Simulation summary

Crystal & Space group & Case & Theory & Result & experimental value \\
\hline
trigonal Ga2Mg2S5 & No. 164 & biaxial ε∥ = +2%, (0001) plane & HSE06+D3 & calculated direct band gap 2.207 eV; E(ε) − E(0) 7.026 meV per atom; avg. in-plane stress (+ = tension) 2.868 GPa & - \\
LiNbO3-type ZnSnO3 & R3c & +1.5% biaxial strain in the (11-20) plane, other dimensions held & PBE0 & calculated direct band gap 3.575 eV & unstrained ZnSnO3 (R3c): band gap 3.4 eV \\
tetragonal MgC4O4 & No. 141 & - & r2SCAN & calculated direct band gap 4.087 eV & - \\
orthorhombic TiZr3S8 & No. 65 & - & WC & calculated direct band gap 0.251 eV & - \\
trigonal HgMg5S4Se2 & No. 156 & - & B1WC & calculated direct band gap 2.220 eV; median energy of optical transitions 7.455 eV & - \\
Al2S3 & Cm & - & HSE06 & calculated direct band gap 2.858 eV & Al2S3 (P61): band gap 4.1 eV \\
monoclinic HgCu2SiSeS2Te & No. 8 & uniaxial strain ε = +3% along [001] & revM11 & calculated direct band gap 5.749 eV & - \\
monoclinic GaAl3Cd2Te8 & No. 5 & keeping the Mg2Al3GaTe8 lattice & LAK & calculated direct band gap 2.252 eV & - \\
orthorhombic Bi2TeO6 & No. 64 & biaxial ε∥ = -1%, (100) plane & r2SCAN50 & calculated direct band gap 5.812 eV & - \\
trigonal Pb3P2Se6 & No. 147 & +2% strain along the [1-100] axis, no transverse cell relaxation & HSE06 & calculated direct band gap 1.868 eV; E(ε) − E(0) 1.688 meV per atom; σ_uniaxial (tensile > 0) 0.964 GPa & - \\
cubic K3SeO4F & No. 215 & keeping the K3TeO4F lattice & PBEsol & calculated direct band gap 4.077 eV & - \\
C3H12AlN & R3m & +3.6% biaxial strain in the (11-20) plane & HSE06+D3 & calculated direct band gap 6.719 eV; hole effective mass (harmonic mean over directions) 3.378 m_e; E(ε) − E(0) 0.246 meV per atom; avg. in-plane stress (+ = tension) 0.281 GPa & - \\
β-cristobalite-type GeO2 & No. 122 & - & LDA & calculated direct band gap 3.968 eV & GeO2 (rutile, P42/mnm): band gap 4.68 eV (10 K, optical absorption) \\
CaAs & P-62m & - & HSE03 & calculated direct band gap 1.422 eV & - \\
tetragonal Bi2O2Te & No. 139 & shear strain of +3% between the [100] and [001] directions & HSE12s & calculated direct band gap 1.687 eV & - \\
trigonal LiRbGeF6 & No. 149 & - & PBEsol+D3 & calculated direct band gap 5.951 eV & - \\